When 3R-molybdenum disulfide (+0.5% (0001) biaxial strain) is calculated with non-SCC DFTB+LJ (tight binding), the harmonic average of the effective mass of holes over crystal directions is 0.627 m_e. In the lab, unstrained MoS2 (2H, P63/mmc) shows a hole mass of 0.8 m_e (in the basal plane, 20 K, ARPES).

We ran LDA on TlAsO4 (I-4) (remark: doubtful: it relaxed to a cell whose proportions differ from the given one's by over 8%) and found that its harmonic average of the effective mass of holes over crystal directions is 2.935 m_e.

We ran rev-vdW-DF2 on MgSnO₂ (P4/nmm) and found that its harmonic average of the effective mass of holes over crystal directions is 1.102 m_e.

When Ba₂TiPbO₆ (Fm3̄m) is calculated with TASK, the harmonic average of the effective mass of holes over crystal directions is 1.238 m_e.